Calculated properties

With DFT-PBEsol, we obtain for the (112̄0) surface of rhombohedral ordered Sn₀.₅Ge₀.₂₅Si₀.₂₅ [R3m, #160] (film thickness: 8.7 Å, termination: H) an ionization potential of 4.6 eV.

Calculations on the (110) surface of orthorhombic ordered Sn₀.₅Si₀.₅O₂ [C222₁, #20] (15.8-Å-thick slab) with DFT-PBE yield an ionization potential of 8.3 eV.

Calculations on the (010) surface of monoclinic Ge₂Sb₂Se₅ [Cm, #8] (11.2-Å-thick slab) with DFT (LDA) yield an ionization potential of 4.7 eV.

As measured, CaSnO3 (Pnma) has an ionisation energy of 8.207 eV (film, 17 nm, in situ UPS). Calculations on the (001) surface of orthorhombic CaSnO₃ (11.2-Å-thick slab) with DFT (LDA) yield an ionization potential of 6.2 eV.

With DFT (LDA), we obtain for the (110) surface of tetragonal Cs₃BrI₂ [P4/mmm, #123] (6.3-Å-thick slab) an ionization potential of 5.3 eV.

With DFT-PBE, we obtain for the (001) surface of tetragonal ordered Sn₀.₅Ge₀.₅O₂ [I4₁/a, #88] (10.7-Å-thick slab) an ionization potential of 7.7 eV.

With PBE+D4, we obtain for a sheet of MgCdI4 an ionization potential of 6.4 eV.

With DFT-PBEsol, we obtain for the (010) surface of monoclinic indium gallium sulfide InGaS₃ [Cc, #9] (6.7-Å-thick slab) an ionization potential of 6.4 eV.